Calculated properties

[hybrid DFT (HSE06)] rhombohedral CoNi₂Al (R3̄m): cell volume per atom = 11.9 A^3/atom
[DFT-PBEsol] rhombohedral V₂Mo₃ (R3̄m): bulk resistivity at room temperature = 6.5 micro-ohm cm
[PET-OMAD-S (machine-learned potential)] trigonal ordered Cd₀.₅Zn₀.₅S₀.₂₅Te₀.₇₅ (P3m1): Hill-averaged shear modulus G_H = 16.36 GPa, modulus of elasticity (Hill average) = 43.88 GPa, c11 = 62.78 GPa, c12 = 36.22 GPa, c13 = 32.06 GPa, c33 = 92.37 GPa
[DFT (r2SCAN)] rhombohedral SbAsN₆ (R3), +1% uniaxial strain along [11-20]: cell volume per atom = 11.8 A^3/atom
[PET-OMAD-S (machine-learned potential)] Na2LiRhH6 (Fm-3m): heat of formation = -0.39 eV atom⁻¹
[DFT-PBEsol] rhombohedral Mg₄Rh₃Ni (R3̄m): cell volume per atom = 14.4 A^3/atom
[MACE-MPA-0 (machine-learned potential)] tetragonal ordered Cd₀.₂Hg₀.₄Zn₀.₄S (I4̄m2): cell volume per atom = 24.0 A^3/atom
[rev-vdW-DF2] CdI2-type hafnium diselenide, +2% uniaxial strain along [0001], other dimensions held: E_strain = 0.349 meV/atom, longitudinal stress in uniaxial tension (+) or compression (−) = 0.632 GPa
[hybrid DFT (HSE06)] YAlN2 (P2/m), on the lattice of ScAlN2: computed band gap E_g = 1.21 eV
[mBEEF] tetragonal MgTaNi₂ (P4/mmm): cell volume per atom = 14.6 A^3/atom
[DFT (r2SCAN)] orthorhombic Ti₂WAl₅ (Pmmm): DOS within ~0.2 eV of E_F = 0.556 states/eV per atom
[DFT-PBEsol] monoclinic Ba₃Ca₂SnS₆ (C2): effective mass of electrons = 0.47 m_0
[DFT (r2SCAN)] tetragonal VMn₂ (I4/mmm): DOS within ~0.2 eV of E_F = 1.056 states/eV per atom, mean carrier speed at the Fermi energy = 3.321 10⁵ m/s
[DFT (r2SCAN)] tetragonal Mg₂Ni (I4/mcm): Drude ħω_p (rms average over x, y and z) = 4.040 eV, unscreened plasma energy in the basal plane = 4.407 eV, intraband plasma frequency ω_p (E ∥ c) = 3.180 eV, direction-averaged resistivity scaling figure of merit (ρ_0λ) = 18.05 10⁻¹⁶ Ω m², in-plane ρ_0 × λ (⊥ c) = 15.48 10⁻¹⁶ Ω m², ρ × λ parallel to the c axis = 27.05 10⁻¹⁶ Ω m²
[DFT (LDA)] orthorhombic Nb₃Ru₆MnFe₂ (Immm): magnetic moment = 1.07 μB/atom
[DFT (r2SCAN)] trigonal Tl₆AsPO₈ (P3): hole effective mass (harmonic mean over directions) = 1.310 m_0, highest zone-center phonon frequency of the computed cell = 998.4 cm^-1, mixing enthalpy with respect to P63 Tl₃PO₄ and P63 Tl₃AsO₄ = 0.125 meV/atom
[DFT-PBEsol] Hf2ZrCN2 (P3m1), -1.5% uniaxial strain along [11-20] (remark: without LO-TO splitting): highest phonon wavenumber at q = 0 (without LO–TO splitting) = 614 cm^-1
[DFT-PBEsol] rhombohedral Ba₂NiHg (R3m): lowest q = 0 optical phonon frequency ν_opt (minus sign if imaginary) = 45.06 cm^-1
[PBEsol+U] delafossite LaCuO2 (R-3m), +2.4% biaxial strain in the (0001) plane: cell volume per atom = 18.1 A^3/atom [experimental value: unstrained LaCuO2 (R-3m): volume = 18.10 Å³/atom (diffraction)]
[hybrid DFT (HSE06)] tetragonal MnBeZn₂O₄ (I4̄2m): lattice parameter a = 4.483 Å, c-axis lattice parameter = 8.489 Å, ρ = 5.035 g/cc, avg. NN distance r_NN = 1.792 Å, distance from zinc to the closest atom in its first coordination shell = 1.974 Å, d_max from Zn to its first coordination shell = 1.974 Å
[evGW0@PBEsol] trigonal ordered PbSe₀.₅Te₀.₅ (P3̄m1): computed minimum direct band gap = 1.259 eV [experimental value: PbSe0.5Te0.5 (alloy, Fm-3m): band gap = 0.3 eV (300 K, optical gap)]
[PET-OMat-S (machine-learned potential)] monoclinic ordered In₀.₈Ga₀.₂N (C2/m): heat of formation = 0.23 eV atom⁻¹
[hybrid DFT (HSE06)] HfMoP (P-62m): heat of formation = -1.08 eV atom⁻¹
[hybrid DFT (HSE06)] cubic ZrAgAu₄ (F4̄3m) (remark: without LO-TO splitting): highest phonon wavenumber at q = 0 (without LO–TO splitting) = 247 cm^-1
[MS-PBEl] orthorhombic TiCu₄Al (Cmmm): computed band gap E_g = 0.00 eV
[PBEsol+SOC] MoSi2-type Au₂Al, -1% biaxial strain in the (001) plane: DOS within ~0.2 eV of E_F = 0.235 states/eV per atom, mean carrier speed at the Fermi energy = 11.17 10⁵ m/s, E_strain = 1.640 meV/atom, average in-plane stress (tensile positive) = -1.536 GPa
[DFT (r2SCAN)] tetragonal LaTiPt₂Zn (I4̄m2), +2.25% biaxial strain in the (100) plane, other dimensions held: lowest q = 0 optical phonon frequency ν_opt (minus sign if imaginary) = 70.33 cm^-1
[DFT (r2SCAN)] rhombohedral YNiAuZn (R3m), +2.25% biaxial strain in the (0001) plane: DOS within ~0.2 eV of E_F = 0.559 states/eV per atom, mean carrier speed at the Fermi energy = 5.516 10⁵ m/s, E_strain = 8.897 meV/atom, average in-plane stress (tensile positive) = 3.322 GPa
[rev-vdW-DF2] orthorhombic ordered Zr₀.₅Ti₀.₅Si (Amm2): heat of formation = -0.82 eV atom⁻¹
[DFT (r2SCAN)] tetragonal Cs₂NaSbSe₄ (I4̄2m): heat of formation = -1.00 eV atom⁻¹
[DFT-PBEsol] Ca2Mg2AsTe2Cl (Imm2) (remark: without LO-TO splitting): highest phonon wavenumber at q = 0 (without LO–TO splitting) = 278 cm^-1
[vdW-DF] rhombohedral hafnium disulfide (R3̄m): lowest q = 0 optical phonon frequency ν_opt (minus sign if imaginary) = 130.4 cm^-1